formula	space group	case	functional	remark	result	experimental value
V2CaO6	C2/m	-	LDA	doubtful: it includes the strain energy of another functional's geometry	formation enthalpy -2.88 eV per atom	formation enthalpy = -2329.3 kJ/mol (single crystal, 298 K)
AgRh2La2	P2/m	-1.2% isotropic strain within the (001) plane	vdW-DF	-	calculated energy gap 0.00 eV	-
Ta2W3Mo2	R-3m	-	PBEsol	-	near-Fermi-level density of states (DOS, window half-width ≈ 0.2 eV) 0.402 states/eV per atom; Hill shear modulus 125.0 GPa; isotropic Young's modulus in the Voigt–Reuss–Hill (VRH) scheme 326.4 GPa; second-order elastic constant C11 443.1 GPa; second-order elastic constant C12 192.0 GPa; second-order elastic constant C13 208.4 GPa	-
Hg2MgTe3	Imm2	at a pressure of 6 GPa	DD-RSH-CAM	-	calculated energy gap 1.57 eV	-
Ta2Mo2C3	C2/m	-	r2SCAN	-	near-Fermi-level density of states (DOS, window half-width ≈ 0.2 eV) 0.392 states/eV per atom	-
Al2ScN3	Imm2	-	PET-OMat-S (machine-learned potential)	-	formation enthalpy -1.45 eV per atom	-
L12 Pt3Ti	Pm-3m	uniaxial [111] strain of -1%	HSE06	without LO-TO splitting	highest optical phonon frequency at Γ 179 cm^-1	-
AgK5O2S	P4/mmm	-	PBEsol	-	calculated energy gap 1.70 eV	-
AgCuGeS2Te	Cm	-	N12	-	calculated energy gap 0.42 eV	-
Pd2ZrSr	P4/mmm	-1% isotropic strain within the (001) plane	r2SCAN	-	near-Fermi-level density of states (DOS, window half-width ≈ 0.2 eV) 0.632 states/eV per atom; Fermi-surface average of v_F 4.264 10⁵ m/s; E_strained − E_unstrained 2.103 meV/atom; avg. in-plane stress (+ = tension) -1.439 GPa	-
InAg2Au	I4/mmm	-	HSE06	-	calculated energy gap 0.00 eV	-
Al2Fe3Ge	P-3m1	keeping the Fe3Al2Si lattice	LDA	-	near-Fermi-level density of states (DOS, window half-width ≈ 0.2 eV) 0.886 states/eV per atom; DOS spin polarization near E_F -40.50 %; highest spin magnetic moment among all atomic sites 0.392 μB	-
Hf3C2N	P-3m1	-	HSE12s+SOC	-	mean atomic volume 12.2 Å³ per atom	-
Li3PTeSe3	Cm	-	MVS	-	conduction-band effective mass 1.12 m_0	-
Ag2LiSbS4	I-4	-	HSE06	-	calculated energy gap 1.98 eV	-
HgBe3Te4	P-43m	-	PBEsol	-	mean atomic volume 24.9 Å³ per atom	-
InAuSb2	Pmm2	-	r2SCAN	-	formation enthalpy 0.16 eV per atom	-
cristobalite-type BPO4	-	at a pressure of 12 GPa	MS2	-	mean atomic volume 9.0 Å³ per atom	BPO4 (I-4) at ambient pressure: volume = 10.38 Å³/atom (diffraction)
CrAu3	Pm-3m	-	SevenNet-l3i5 (machine-learned potential)	-	Hill shear modulus 17.46 GPa; isotropic Young's modulus in the Voigt–Reuss–Hill (VRH) scheme 50.08 GPa; second-order elastic constant C11 141.6 GPa; second-order elastic constant C12 118.1 GPa; second-order elastic constant C44 22.74 GPa; polycrystalline Poisson's ratio ν (Hill average) 0.434	-
Ag2Au2CaBa	P-3m1	at a pressure of 8 GPa	r2SCAN	-	a-axis lattice constant 4.676 Å; unit-cell edge length c 7.192 Å; mass density 9.597 g/cm³; mean NN distance 2.879 Å; shortest Ba nearest-neighbour distance 3.394 Å; maximum first-shell Ba–neighbour separation r_max 3.596 Å	-
SnGa4	C2/m	-	BLYP	-	mean atomic volume 25.1 Å³ per atom	-
Ga2PdLaSi	I4mm	-	PBEsol	-	compression modulus 99 GPa	-
scheelite WSrO4	-	uniaxial [110] strain of -1.6%	PBEsol	-	E_strained − E_unstrained 1.182 meV/atom; uniaxial stress (+ tensile, − compressive) -1.627 GPa	-
Mo2WS2Se4	Cm	uniaxial [010] strain of +2.4%	PET-MAD-S 1.6+D3(BJ) (machine-learned potential)	-	E_strained − E_unstrained 6.705 meV/atom; uniaxial stress (+ tensile, − compressive) 4.358 GPa	-
Al2InScN4	P-4m2	-	PET-MAD-S 1.6 (machine-learned potential)	-	Hill shear modulus 80.14 GPa; isotropic Young's modulus in the Voigt–Reuss–Hill (VRH) scheme 208.0 GPa; second-order elastic constant C11 314.2 GPa; second-order elastic constant C12 56.69 GPa; second-order elastic constant C13 139.1 GPa; second-order elastic constant C33 242.1 GPa	-
CdBeSi2As4	I-4	uniaxial [001] strain of -0.75%	HSE06	-	mean lateral strain ε_lat 0.241 %	-
HfSi5C6	R3	-	GFN1-xTB (tight binding)	doubtful	conduction-band effective mass 5.30 m_0	-
InAlSc2	Fm-3m	-	r2SCAN+SOC	-	formation enthalpy -0.49 eV per atom	-
3R-MoS2	-	-	PBEsol+DMFT	-	largest lasting magnetic moment of any d shell in the paramagnetic regime 0.000 μB; largest instantaneous d-shell magnetic moment 1.720 μB	-
Ca2BiSbO6	R-3	-	PBEsol	doubtful	directionally averaged hole effective mass (harmonic mean) 2.011 m_0	-
In2Au5Ag	I4/mmm	-	SOGGA	-	mean atomic volume 17.6 Å³ per atom	-
Ir3Ru3V2	P-6m2	-	PBEsol	without LO-TO splitting	highest optical phonon frequency at Γ 244 cm^-1	-